Computed values

According to evGW0@r2SCAN, monoclinic Ba2 Li2 S5 Zr1 in C2/m, no. 12 ((001) plane strained biaxially by +1%) has a computed smallest valence-to-conduction band gap at the same k-point of 2.811 eV.

According to GGA-PBEsol, rhombohedral In1 Lu1 O6 Zn3 in R3m, no. 160 has a lowest Γ-point phonon frequency excluding acoustic modes (imaginary reported as negative) of 44.80 cm-1.

According to DFT-LDA, triclinic Al1 Ga1 In2 Se6 in P1, no. 1 has a computed energy band gap of 0.86 eV.

According to PET-OMAD-S (machine-learned potential), rhombohedral C5 Ge3 Ti2 in R3m, no. 160 (remark: without LO-TO splitting) has a maximum zone-center phonon frequency (no LO-TO splitting) of 731 cm-1.

According to HSE06 hybrid DFT, Ba2Pt2RhAuB4 in C222 has a bulk modulus K of 87 GPa.

According to r2SCAN meta-GGA, orthorhombic Cu2 Nb1 in Immm, no. 71 has an enthalpy of formation of 0.12 eV per atom.

According to GGA-PBEsol, orthorhombic Al3 Cu2 Hf1 Ni1 Y2 in Amm2, no. 38 has a bulk modulus K of 106 GPa.

According to PBEsol+D3(BJ), orthorhombic Al3 Ga1 N4 in Amm2, no. 38 has an atomic volume of 10.5 Å3/atom.

At the GGA-PBEsol level, CoZnSb in F-43m shows a N(E) within ~0.2 eV of EF of 0.719 states/eV per atom, a Fermi velocity averaged over the Fermi surface of 5.502 10⁵ m/s, a G_VRH of 42.32 GPa, a VRH Young's modulus of 114.0 GPa, a C11 of 175.4 GPa and a C12 of 98.51 GPa.

According to DD-RSH-CAM, ThO2 in Fm-3m (at 12 GPa) has a computed smallest valence-to-conduction band gap at the same k-point of 7.546 eV. In the lab, ThO2 (fluorite (cubic), Fm-3m) at ambient pressure shows a band gap of 5.4 eV (single crystal, spectroscopic ellipsometry).

At the r2SCAN meta-GGA level, tetragonal Cd5 Cu1 in P4/mmm, no. 123 (in the Au5Cu lattice) shows a lowest Γ-point phonon frequency excluding acoustic modes (imaginary reported as negative) of 52.27 cm-1.

At the r2SCAN meta-GGA level, monoclinic Cu1 Hg1 Te3 Tl1 in Cm, no. 8 shows an atomic volume of 32.7 Å3/atom.

At the DFT-LDA level, cubic Cu2 O1 in Pn-3m, no. 224 shows an atomic volume of 12.1 Å3/atom. As measured, it has a volume of 12.97 Å³/atom (diffraction).

According to SOGGA, monoclinic Al2 As3 In2 P1 in C2/m, no. 12 ((001) plane strained biaxially by +1.2%) has a N(E) within ~0.2 eV of EF of 0.398 states/eV per atom, an elastic strain energy of 2.416 meV per atom and a ⟨σ∥⟩ (tension positive) of 1.681 GPa.

According to r2SCAN meta-GGA, MoRu2Ni in P-6m2 (at 1.5 GPa) has a basal-plane ρe-ph at 300 K of 25.87 μΩ cm, a phonon contribution to the c-axis resistivity at 300 K of 35.49 μΩ cm, an electron-phonon mass enhancement parameter λ of 0.868 and an electronic MFP λe (T = 300 K) of 2.364 nm.

At the GGA-PBEsol level, trigonal H6 Na1 Rb2 Rh1 in P-3m1, no. 164 shows an εs of 6.3.

According to r2SCAN meta-GGA, monoclinic Bi1 Se4 Tl2 Y1 in P2/m, no. 10 has a mean separation ⟨d⟩ between selenium and its 6 closest neighbors of 3.116 Å.

At the GGA-PBEsol level, orthorhombic S2 Sc2 Se1 in Immm, no. 71 shows an atomic volume of 21.9 Å3/atom.

At the r2SCAN meta-GGA level, orthorhombic Be1 Cd2 Te5 Zn2 in Imm2, no. 44 shows an εs of 10.4.

At the HSE06 hybrid DFT level, TaW5Mo2 in I4/mmm shows a lowest Γ-point phonon frequency excluding acoustic modes (imaginary reported as negative) of 131.0 cm-1.

At the MS2 level, Ga3Al2BAs6 in P3m1 (+1.6% biaxial strain in the (0001) plane, other dimensions held) shows an elastic strain energy of 6.312 meV per atom and a ⟨σ∥⟩ (tension positive) of 2.904 GPa.

At the WC level, RbBi2 in Fd-3m (remark: doubtful) shows a N(E) within ~0.2 eV of EF of 0.689 states/eV per atom.

At the HSE06 hybrid DFT level, tetragonal Au1 Pt1 W1 in P4/nmm, no. 129 shows an enthalpy of formation of -0.13 eV per atom.

According to HISS, tetragonal Cu1 Fe1 Pd2 in P4/mmm, no. 123 (+0.75% uniaxial strain parallel to [001]) (remark: doubtful: it relaxed to a cell whose proportions differ from the given one's by over 8%) has a computed energy band gap of 0.00 eV.

At the HSE06 hybrid DFT level, Ta3Rh5 in Cmmm shows an atomic volume of 15.1 Å3/atom.

According to HSE06 hybrid DFT, tetragonal Cd1 Mg2 Se5 Zn2 in I-4m2, no. 119 has an electron effective mass of 0.16 m_0.

According to GGA-PBEsol, tetragonal Cr1 Rh4 in I4/mmm, no. 139 has an atomic volume of 13.1 Å3/atom.

At the r2SCAN meta-GGA level, tetragonal Ba1 In1 Li1 Sb2 in I-4m2, no. 119 shows an electron effective mass of 0.23 m_0.

According to WC, Mg2La2Pd in I4/mmm has a N(E) within ~0.2 eV of EF of 0.929 states/eV per atom.

At the r2SCAN+D3(BJ)+SOC level, monoclinic Al2 As3 B2 P1 in Pm, no. 6 (remark: doubtful) shows an electron effective mass of 0.36 m_0.

At the PET-OMat-S+D3(BJ) (machine-learned potential) level, NbRuBi in F-43m shows a longitudinal sound speed in the polycrystalline material of 4.516 km s⁻¹, an isotropic aggregate VS of 2.087 km s⁻¹ and an elastic Debye temperature θD of 256.0 K.

At the optB88-vdW level, In2S2Se in Immm shows an atomic volume of 25.2 Å3/atom.